When Sn3SeTe2 in P-3m1 is calculated with DFT (PBE), the ΔHf is -0.33 eV atom⁻¹.
We ran DFT (PBEsol) on TiMoAlC in P-3m1 (+2% biaxial strain parallel to (0001)) (remark: without LO-TO splitting) and found that its highest optical phonon frequency at Γ is 636 cm^-1.
We ran EAM (force field) on NiAl6 in R-3m (-2.4% biaxial strain in the (0001) plane) and found that its strain energy Es is 8.883 meV atom⁻¹ and its mean in-plane stress σ∥ (positive = tensile) is -4.292 GPa.
We ran DFT (PBEsol) on TiTaGe2 in Amm2 and found that its density of states at the Fermi energy is 0.440 states/eV per atom, its average Fermi velocity is 6.310 10⁵ m/s, its arithmetic mean of the Voigt and Reuss shear moduli is 47.68 GPa, its polycrystalline Young's modulus (Hill) is 129.9 GPa, its νH is 0.362 and its polycrystalline longitudinal elastic wave velocity vl is 4.782 km/s.
When a two-dimensional crystal of CaSnO2 (in-plane strain: +0.8%, biaxial) is calculated with DFT (PBE), the mean nearest-neighbour distance is 2.158 Å, the out-of-plane distance between the outermost atoms is 2.034 Å, the shortest bond length from Sn to its first coordination sphere is 2.116 Å and the distance from tin to the furthest atom in its first coordination sphere is 2.350 Å.
When LaSi2NbO8 in I-4m2 (+2.25% biaxial strain parallel to (001)) is calculated with DFT (PBE), the mean atomic volume is 12.5 A^3/atom.
We ran TASK on rock-salt SrS in Fm-3m (at 3 GPa) and found that its effective mass of electrons is 0.42 mₑ.
We ran PET-MAD-S 1.6 (machine-learned potential) on ordered GaTe0.5S0.5 in R-3m and found that its arithmetic mean of the Voigt and Reuss shear moduli is 22.27 GPa, its polycrystalline Young's modulus (Hill) is 59.24 GPa, its elastic stiffness c11 is 89.57 GPa, its elastic stiffness c12 is 45.57 GPa, its elastic stiffness c13 is 39.81 GPa and its elastic stiffness c33 is 93.21 GPa.
When CdIn2SnO6 in P-3m1 is calculated with MACE-MPA-0+D3(BJ) (machine-learned potential), the mean atomic volume is 13.5 A^3/atom.
We ran DFT (LDA) on CsKMgTe2 in P-4m2 and found that its mean atomic volume is 39.8 A^3/atom.
When TaMo7 in C2/m (at 4 gigapascals) is calculated with DFT (PBE), the density of states N(E) averaged over approximately EF ± 0.2 eV is 0.552 states/eV per atom.
We ran rev-vdW-DF2 on a two-dimensional crystal of Sn2Ge2SSe3 (remark: doubtful) and found that its EA is 3.43 eV.
We ran DFT (r2SCAN) on moganite (SiO2) in C2/c (uniaxially strained by +1% along [001]) and found that its strain energy Es is 0.060 meV atom⁻¹ and its uniaxial stress σ (positive in tension) is 0.596 GPa.
When NaCl-type SnTe (uniaxially strained by +2.4% along [110]) is calculated with B3PW91 (remark: doubtful: the run may have ended in a false, metastable or unconverged electronic or spin state), the calculated Eg is 0.00 eV. In the lab, unstrained SnTe (Fm-3m) shows a band gap of 0.2 eV.
When Ti2N2O in Cmc2_1 is calculated with DFT (PBEsol), the effective mass of electrons is 0.91 mₑ.
When PdNiSi2 in Pmn2_1 (uniaxially strained by +2% along [001]) is calculated with DFT (LDA), the distance from silicon to the furthest atom in its first coordination sphere is 2.677 Å and the ⟨ε⊥⟩ is -0.689 %.